How well do first-principles methods describe Pu(IO3)4 (P42/n)?

Volume: calculated: r²SCAN+rVV10 14.78 Å³/atom | measured: 15.14 Å³/atom (193 K, diffraction)